{"formula": "P4O6", "sg": "P21/m", "case": "(11-1) surface", "xc": "r²SCAN+rVV10", "surface energy [J m⁻²]": 0.1}
{"formula": "VMn2SbO6", "sg": "P21/c", "xc": "r²SCAN+U", "D_calc [g/cm3]": 5.80, "ΔE vs. competing phases [meV atom⁻¹]": 35}
{"formula": "ZnSbBr", "sg": "Cmcm", "xc": "rev-vdW-DF2", "D_calc [g/cm3]": 4.87, "ΔE vs. competing phases [meV atom⁻¹]": 24}
{"formula": "beta-Gd2B4O9", "xc": "r²SCAN", "shear modulus [GPa]": 87, "elastic modulus [GPa]": 221}
{"formula": "Hf2ZnAl3", "sg": "R-3m", "case": "(10-14) surface", "xc": "r²SCAN", "surface energy [J m⁻²]": 2.0}
{"formula": "GeI2F2", "sg": "C2/c", "xc": "r²SCAN+rVV10", "theoretical E_gap [eV]": 2.9}
{"formula": "CuGd2O4", "sg": "I4/mmm", "xc": "r²SCAN", "K_0 [GPa]": 157}
{"formula": "(111)-oriented A15 SnNb3 surface", "sg": "Pm-3n", "xc": "r²SCAN", "surface energy [J m⁻²]": 2.1}
{"formula": "YCo8O16P3F4", "sg": "P1", "xc": "r²SCAN+U", "net magnetization [Bohr magnetons per atom]": 0.0}
{"formula": "Ti2HfN2", "sg": "Immm", "xc": "r²SCAN+rVV10", "shear modulus [GPa]": 144, "elastic modulus [GPa]": 354}
{"formula": "AlFe4Zr", "sg": "F-43m", "xc": "r²SCAN", "average volume per atom [Å³ per atom]": 14}
{"formula": "BiScB2O6", "sg": "R-3", "xc": "r²SCAN", "shear modulus [GPa]": 64, "elastic modulus [GPa]": 168}
{"formula": "(20-1)-oriented Pr3Si2S8Br surface", "sg": "C2/c", "xc": "r²SCAN", "surface energy [J m⁻²]": 0.4}
{"formula": "(01-12)-oriented Ga5Cu12Dy2 surface", "sg": "R-3m", "xc": "r²SCAN", "surface energy [J m⁻²]": 1.5}
{"formula": "CsLa2CuSe4", "sg": "Cmcm", "case": "neutral Se vacancy, Se-rich", "xc": "r²SCAN+rVV10", "ΔE_f [eV]": 3.9}
{"formula": "Gd3GaO", "sg": "Pm-3m", "xc": "r²SCAN", "average volume per atom [Å³ per atom]": 22}
{"formula": "V2SrBa2O8", "sg": "R-3m", "xc": "r²SCAN", "average volume per atom [Å³ per atom]": 15}
{"formula": "Be16Ge15BiAs32", "sg": "P-4", "xc": "r²SCANh", "formation enthalpy [eV/atom]": -0.2}
{"formula": "ordered AlSb0.25As0.75", "sg": "P-43m", "xc": "GGA-PBEsol", "net magnetization [Bohr magnetons per atom]": 0.0}
{"formula": "(01-12)-oriented Hf2N2S surface", "sg": "P-3m1", "xc": "r²SCAN", "surface energy [J m⁻²]": 1.2}
{"formula": "ε-TaN", "sg": "P-62m", "xc": "GGA-PBEsol", "average volume per atom [Å³ per atom]": 11, "experiment": "volume = 11.34 Å³/atom (diffraction)"}
{"formula": "Co8Fe", "sg": "I4/mmm", "case": "dilute solid solution of tin", "xc": "r²SCAN", "tin heat of solution [eV]": 0.74, "Sn solution enthalpy at saturation [eV]": 0.74, "lattice volume change per dissolved tin atom [Å³]": 7.8}
{"formula": "L21 Ni2MgSb", "xc": "r²SCAN", "theoretical E_gap [eV]": 0.0}
{"formula": "AlNi9La2", "sg": "Cmmm", "xc": "r²SCAN", "maximum magnetic moment on an individual atom [μ_B]": 0.41, "magnetic polarization J [T]": 0.11, "magnitude of the spin polarisation P at the Fermi energy [%]": 41, "energy gain of the FM state over the most stable alternative spin configuration [meV per magnetic atom]": 12}